r2SCAN+rVV10 predicts that rock salt AgBr (Fm-3m) has a mean atomic volume of 23.6 Å^3/atom. Experimentally, it has a volume of 24.07 Å³/atom (diffraction). DFT (r2SCAN) predicts that monoclinic GeMoO4 (Pc) has a D_calc of 6.34 g/cm³, an E_compound − E_competing phases of 17 meV atom⁻¹, a cohesive energy E_c of 5.43 eV atom⁻¹ and an electronic DOS g(E_F) of 0.08 per eV per atom. r2SCAN+U predicts that monoclinic Cs2Cu3SbF11 (Cm) has a D_calc of 4.59 g/cm³ and an E_compound − E_competing phases of 21 meV atom⁻¹. DFT (r2SCAN) predicts that Ti2Co3IrIn2 (P4/nmm) has a maximum on-site magnetic moment of 1.41 μ_B, a magnetic polarization J of 0.11 T, a magnitude of the spin polarization at the Fermi level of 32 % and a magnetic energy difference ΔE = E_other − E_FM (lowest-energy other order) of -23 meV per magnetic atom. HSE06+D3 gives CoIr2S5 (C2/c) a calculated energy band gap of 0.75 eV. r2SCAN+U gives monoclinic CrRe2O2F7 (C2/c) a formation energy from the elements of -2.34 eV atom⁻¹. r2SCAN+rVV10 gives monoclinic Ca3Al2As4 (C2/m) a calculated energy band gap of 1.03 eV. r2SCAN+rVV10 gives the (20-1) monoclinic TaOI2Cl surface (C2/m) an ionisation energy of 6.26 eV. DFT (r2SCAN) predicts that orthorhombic NiCoSe4 (Pca2_1) has a maximum on-site magnetic moment of 1.21 μ_B, a magnetic polarization J of 0.11 T, a magnitude of the spin polarization at the Fermi level of 100 % and a magnetic energy difference ΔE = E_other − E_FM (lowest-energy other order) of -43 meV per magnetic atom. DFT (r2SCAN) predicts that monoclinic Cs5Ge2TeS6 (C2/m) has a mean atomic volume of 39.0 Å^3/atom. DFT (r2SCAN) gives tetragonal Li4Pt9H27 (P4/mmm) a formation energy from the elements of -0.19 eV atom⁻¹. DFT (r2SCAN) predicts that trigonal FePtIrTe5 (P3m1) has a maximum on-site magnetic moment of 3.30 μ_B, a magnetic polarization J of 0.00 T, a magnitude of the spin polarization at the Fermi level of 0.00 % and a magnetic energy difference ΔE = E_other − E_FM (lowest-energy other order) of -221 meV per magnetic atom. DFT (r2SCAN) gives the (0001) rhombohedral Y2Fe3Ru surface (R-3m) an electron work function of 3.08 eV. r2SCAN+U predicts that tetragonal Mg2VO3 (I4/mmm) has a net spin moment of 0.00 μB/atom. DFT (r2SCAN) gives cubic CrFeGe (F-43m) a maximum on-site magnetic moment of 2.57 μ_B, a magnetic polarization J of 0.05 T, a magnitude of the spin polarization at the Fermi level of 63 % and a magnetic energy difference ΔE = E_other − E_FM (lowest-energy other order) of -107 meV per magnetic atom. DFT (r2SCAN) gives hexagonal ErMnRu2B4 (P-6m2) a D_calc of 8.51 g/cm³, an E_compound − E_competing phases of 274 meV atom⁻¹ and an electronic DOS g(E_F) of 0.50 per eV per atom. r2SCAN+rVV10 gives orthorhombic TlSn2Sb (Pmmn) a G of 18 GPa and a tensile modulus of 47 GPa. r2SCAN+rVV10 gives orthorhombic BiSc3O6 (P2_12_12_1) a formation energy from the elements of -3.23 eV atom⁻¹. hybrid DFT (HSE06) gives orthorhombic PdSiS3 (Pmma) a calculated energy band gap of 1.29 eV. r2SCAN+rVV10 gives triclinic Au2RuO6 (P-1) a mean atomic volume of 14.9 Å^3/atom. r2SCAN+rVV10 gives HfSnWSe6 (P1) a formation energy from the elements of -0.83 eV atom⁻¹. DFT (r2SCAN) predicts that MgMnIr (P4/nmm) has a formation energy from the elements of -0.35 eV atom⁻¹. DFT (PBEsol) gives VNi8As2 (Immm) a calculated energy band gap of 0.00 eV. PBEsol+DMFT at 600 K with a fixed double counting, paramagnetic gives hexagonal V3GaC2 (P6_3/mmc) a calculated paramagnetic-phase band gap from dynamical mean-field theory of 0.0 eV, a DMFT mass enhancement of 1.22, a γ_DMFT per f.u. of 9.8 mJ/(mol K²), a largest single-axis instantaneous local moment from dynamical mean-field theory of 1.78 μ_B and a DMFT long-time local moment along one axis in the paramagnetic state, maximum over sites of 0.16 μ_B. r2SCAN+rVV10 gives BiPd2ZrS6 (P-1) a formation energy from the elements of -0.78 eV atom⁻¹. DFT (r2SCAN) gives orthorhombic Ti2Co2NiCuInGa (Pmm2) a formation energy from the elements of -0.36 eV atom⁻¹. DFT (r2SCAN) gives the (110) tetragonal Fe2Al2Ge surface (I4/mmm) a specific surface energy of 1.13 J m-2. r2SCANh predicts that triclinic Li27Mg6Mn5N22 (P1) has an E_compound − E_competing phases of 54 meV atom⁻¹. DFT (r2SCAN) gives monoclinic SrGa2GeSiO8 (P2_1/c) a D_calc of 4.06 g/cm³, an E_compound − E_competing phases of 4 meV atom⁻¹ and a cohesive energy E_c of 5.47 eV atom⁻¹. DFT (r2SCAN) predicts that monoclinic VF4 (P2_1/c) has a formation energy from the elements of -3.11 eV atom⁻¹. Experimentally, it has a formation enthalpy of -2.778 eV/atom. DFT (r2SCAN) gives triclinic Ba2SnMo2O10 (P-1) (NM calculation) a D_calc of 4.77 g/cm³ and a cohesive energy E_c of 5.61 eV atom⁻¹. DFT (r2SCAN) predicts that triclinic Sr2ZnI6 (P-1) has a formation energy from the elements of -1.52 eV atom⁻¹.